Computed values

Calculations on AlGaO3 (R3c) (+2.4% biaxial strain in the (0001) plane) with r²SCAN yield a hole mass (harmonic mean over directions) of 2.211 m_e, an energy relative to the unstrained cell of 17.33 meV/atom and a mean in-plane stress, positive in tension of 12.39 GPa. Calculations on α-cristobalite silica (-1% [001] uniaxial strain) with GGA-PBEsol yield a mean transverse strain of -0.135 %. With PBE+D3(BJ), we obtain for GeSSe (P3m1) (on the lattice of SnSSe) a mean distance to the nearest neighbour of 2.567 Å and a mean distance from the Ge site to its 6 nearest neighbours of 2.578 Å. With GGA-PBEsol, we obtain for cubic GeTe (Fm-3m) (remark: doubtful: the gap is so narrow that the bands may be crossed or inverted) a theoretical band gap of 0.09 eV. Measurements on GeTe (amorphous) find an optical gap of 0.52 eV (298 K, photon energy where absorption coefficient is 100 cm-1). Calculations on BaSrCl4 (P4/mmm) with PET-MAD-S 1.6 (machine-learned potential) yield a shear modulus (Hill average) of 13.51 GPa, a Young's modulus (Hill average) of 35.97 GPa, an elastic constant C11 of 52.90 GPa, an elastic constant C12 of 31.24 GPa, an elastic constant C13 of 21.42 GPa and an elastic constant C33 of 65.00 GPa. Calculations on vanadium iron antimonide (VFeSb) (F-43m, No. 216) (in the unit cell of NbFeSb) with r²SCAN (remark: doubtful) yield a shear modulus (Hill average) of 19.63 GPa, a Young's modulus (Hill average) of 53.25 GPa, an elastic constant C11 of 150.7 GPa, an elastic constant C12 of 17.55 GPa, an elastic constant C44 of 5.80 GPa and a largest spin moment on one atom of 2.085 μB. Calculations on TiHfCN (R3m, No. 160) with r²SCAN yield a density of states within about 0.2 eV of the Fermi level of 0.282 states/eV per atom and a mean Fermi velocity of 6.951 10⁵ m/s. Calculations on Sn4S2TeSe (Pm) with rVV10 yield a mean electron effective mass of 0.33 m_e. Calculations on tungsten molybdenum oxide (W2MoO9) (Cmmm, No. 65) (-1% equibiaxial strain in (010)) with HSE06@PBE yield a theoretical smallest direct gap of 2.582 eV. Calculations on Fe2CoPt (P-6m2) with GGA-PBE yield a density of states within about 0.2 eV of the Fermi level of 1.145 states/eV per atom, a mean Fermi velocity of 2.502 10⁵ m/s, a spin polarisation near the Fermi level of -63.67 % and a largest spin moment on one atom of 2.672 μB. With WC, we obtain for TaSiC2 (P3m1, No. 156) (remark: doubtful: it includes the strain energy of another functional's geometry) a formation energy of 0.07 eV/atom. Calculations on Li2PbPSb (P4mm, No. 99) with PET-MAD-S 1.6 (machine-learned potential) yield a lowest optical phonon at the zone centre (negative if imaginary) of 44.79 cm⁻¹. With GGA-PBEsol, we obtain for ordered In0.125Al0.875N (Cm, No. 8) (in the unit cell of GaAl7N8) a mean distance to the nearest neighbour of 1.877 Å and a mean distance from the In site to its 4 nearest neighbours of 2.076 Å. With r²SCAN+D3(BJ), we obtain for ordered W0.25Mo0.75S1.5Se0.5 (Cm, No. 8) (+4.5% equibiaxial strain in (100)) (remark: doubtful: the gap is so narrow that the bands may be inverted) a hole mass (harmonic mean over directions) of 0.625 m_e. With r²SCAN, we obtain for Hf3WGe3Si5 (P2, No. 3) a density of states within about 0.4 eV of the Fermi level of 0.260 states/eV per atom. With LDA+U, we obtain for bismuth aluminum oxide (BiAlO3) (R3m, No. 160) a theoretical smallest direct gap of 2.888 eV. With WC, we obtain for hafnium tantalum silicide (HfTaSi) (Amm2, No. 38) a density of states within about 0.2 eV of the Fermi level of 0.709 states/eV per atom. With GGA-PBEsol, we obtain for YbMg2Sb2 (P-3m1) (remark: without LO-TO splitting) a highest zone-center phonon frequency of 243 cm-1. With GGA-PBE, we obtain for a sheet of VMo2S6 a mean distance to the nearest neighbour of 2.373 Å, a height between the outermost atoms of 3.420 Å, a lattice constant a of 3.184 Å, a lattice constant b of 16.99 Å and a mean distance from the Mo site to its 6 nearest neighbours of 2.445 Å. With r²SCAN, we obtain for Ru4IrCu3Al6 intermetallic (Amm2, No. 38) ([001], [010] shear strain component = +3%) a density of states within about 0.4 eV of the Fermi level of 0.452 states/eV per atom, an energy relative to the unstrained cell of 2.237 meV/atom and a shear stress of 1.793 GPa. With GGA-PBEsol, we obtain for Ba3Au2 (R-3) a density of states within about 0.4 eV of the Fermi level of 0.848 states/eV per atom. Calculations on bcc lithium metal with GGA-PBEsol yield a volume of 20.3 Å³/atom. Measurements on it find a volume of 21.61 Å³/atom (293 K, diffraction). Calculations on SnPbGe2Se4 (Pm, No. 6) with rVV10 yield a shortest distance from Se to its first shell of neighbours of 2.586 Å and a longest distance from Se to its first shell of neighbours of 3.537 Å. Calculations on Sc2O3 (P-3m1) with GGA-PBE yield a static dielectric constant of 30.7. In the lab, Sc2O3 (phase not stated) shows a static permittivity of 14 (single crystal, 298 K, 50 Hz to 50 kHz).